DFT results

Crystal  Symmetry  Case  experiment  Method  Remark  Result
RbTiSSe  Pmm2  -  -  SevenNet-0 (machine-learned potential)  without LO-TO splitting  highest zone-center phonon frequency 304 cm-1
marcasite-type nickel diarsenide  -  -  -  GGA-PBE  -  density of states within about 0.2 eV of the Fermi level 0.394 states/eV per atom; Drude plasma energy (mean over directions) 4.441 eV; resistivity times mean free path, ρλ (mean over directions) 13.79 10⁻¹⁶ Ω m²
Sn3Ge3N8  R3  -  -  GGA-PBE  -  shear modulus (Hill average) 58.63 GPa; Young's modulus (Hill average) 151.6 GPa; elastic constant C11 212.1 GPa; elastic constant C12 74.64 GPa; elastic constant C13 65.79 GPa
In2GaAlP4  Cm  on the lattice of In2GaAlAs4  -  GGA-PBE  -  mean electron effective mass 0.04 m_e
zinc oxide  Cmc21  -  ZnO (P63mc): volume 11.90 Å³/atom (293 K, diffraction)  MACE-MPA-0 (machine-learned potential)  -  volume 12.4 Å³/atom
hafnium oxide  P42/nmc  +2% equibiaxial strain in (110)  unstrained HfO2 (P21/c): highest zone-centre phonon 773 cm⁻¹ (Raman scattering)  CHGNet 0.3.0+D3(BJ) (machine-learned potential)  without LO-TO splitting  highest zone-center phonon frequency 650 cm-1
Al3GaP4  P-43m  -0.8% equibiaxial strain in (111)  -  r2SCAN+D4  -  calculated band gap 1.88 eV
Sc2AgTiN4  P-6m2  -1.5% equibiaxial strain in (0001)  -  SCAN  -  calculated band gap 0.00 eV
Ga3AlN4  Cm  uniaxial strain ∥ [001]: +1.2%  Ga3AlN4 (alloy, P63mc): band gap 3.95 eV (film, 106 nm, 300 K, spectroscopic ellipsometry)  HSE06@PBE  -  calculated smallest direct gap 3.661 eV
SnSiO4  P21/c  uniaxial strain ∥ [100]: +2%  -  PET-OMAD-S (machine-learned potential)  -  volume 9.9 Å³/atom
GaAl6As6P  R3m  -  -  optB88-vdW  -  mean electron effective mass 0.11 m_e
B3NPAs  P3m1  -  -  HSE  -  calculated smallest direct gap 0.754 eV
D022 VPt3  I4/mmm  -  VPt3 (phase not stated): ordered moment 1 μB (for V, 1.7 K, atomically ordered)  r²SCAN  -  density of states within about 0.2 eV of the Fermi level 0.750 states/eV per atom; mean Fermi velocity 4.039 10⁵ m/s; spin polarisation near the Fermi level 42.78 %; largest spin moment on one atom 1.270 μB
MgZn4O5  P3m1  uniaxial strain ∥ [1-100]: +3%  Zn0.8Mg0.2O (alloy, Fm-3m): smallest direct gap 4.73 eV (film, abstract says band gap)  GGA-PBEsol  -  calculated smallest direct gap 0.826 eV
gallium phosphide  F-43m  fixed InP cell  unstrained GaP (zincblende, F-43m): shear modulus 58 GPa (isotropic polycrystal average), Young's modulus 142.9 GPa (isotropic polycrystal average), Poisson's ratio 0.307  MACE-MPA-0 (machine-learned potential)  -  shear modulus (Hill average) 27.47 GPa; Young's modulus (Hill average) 53.02 GPa; elastic constant C11 47.91 GPa; elastic constant C12 0.81 GPa; elastic constant C44 30.45 GPa; Poisson's ratio (Hill average) -0.035
YCu2Er  Fm-3m  -  -  r²SCAN  -  density of states within about 0.2 eV of the Fermi level 0.856 states/eV per atom; mean Fermi velocity 3.444 10⁵ m/s; spin polarisation near the Fermi level -38.02 %; shear modulus (Hill average) 37.47 GPa; Young's modulus (Hill average) 96.22 GPa; elastic constant C11 121.5 GPa
CuBiAsCl  P3m1  -  -  DFT-LDA  -  hole mass (harmonic mean over directions) 0.779 m_e
Ga3N2P  P3m1  -3% biaxial strain in the (0001) plane  -  GGA-PBEsol  -  density of states within about 0.4 eV of the Fermi level 0.099 states/eV per atom; energy relative to the unstrained cell 23.11 meV/atom; mean in-plane stress, positive in tension -8.621 GPa
K2Na2V2O7  P63/mmc  -  -  PBE+U  -  largest spin moment on one atom 0.000 μB
Ta4GeC3  P-43m  -  -  WC  -  formation energy 0.11 eV/atom
Pd8Ge3Si5  Cm  -  -  GGA-PBE  doubtful: it includes the strain energy of another functional's geometry  formation energy -0.45 eV/atom
Pd2Pt3  R-3m  -  -  MACE-MPA-0 (machine-learned potential)  -  shear modulus (Hill average) 58.24 GPa; Young's modulus (Hill average) 160.1 GPa; elastic constant C11 323.9 GPa; elastic constant C12 175.8 GPa; elastic constant C13 153.3 GPa; elastic constant C33 308.4 GPa
CoNi3Si8  Cmmm  -  -  GGA-PBE  -  density of states within about 0.4 eV of the Fermi level 0.213 states/eV per atom
Ti3Ta3C4Si2  P3m1  +1.5% equibiaxial strain in (10-10)  -  GGA-PBEsol  -  volume 12.4 Å³/atom
ZnN2H4Se  P21  -  -  PET-OMAD-S (machine-learned potential)  -  bulk modulus 28 GPa
Nb2O5  Pmmn  -  Nb2O5 (orthorhombic, Pbam): band gap 3.5 eV  GGA-PBE  -  calculated smallest direct gap 2.866 eV
ZrCo6Ge3Si3  P-6m2  -  -  r²SCAN  -  lattice constant a 4.944 Å; lattice constant c 7.601 Å; density 7.709 g/cm³; mean distance to the nearest neighbour 2.377 Å; shortest distance from Ge to its first shell of neighbours 2.351 Å; longest distance from Ge to its first shell of neighbours 2.415 Å
Al4BiAs2Sb  R3m  -  -  MACE-MPA-0 (machine-learned potential)  -  elastic constant C44 21.33 GPa
In3Ag5O4  Pm  -  -  GGA-PBEsol  -  density 7.574 g/cm³; mean distance to the nearest neighbour 2.114 Å; lattice constant a 4.861 Å; lattice constant b 6.471 Å; lattice constant c 6.608 Å; β of the conventional cell 91.47 °
Cd3S2Se  P-3m1  -  -  r²SCAN  -  bulk modulus 78 GPa
SrMn2As2  P-3m1  +0.8% biaxial strain in the (0001) plane  SrMn2As2 (P-3m1): ordered moment 3.6 μB (for Mn, give or take 0.2, at 5 K, by neutron diffraction, on a single crystal)  GGA-PBE  -  largest spin moment on one atom 3.623 μB; energy relative to the unstrained cell 0.574 meV/atom; mean in-plane stress, positive in tension 0.835 GPa
TaSi4CGe4  R3m  -  -  GGA-PBE  -  volume 19.8 Å³/atom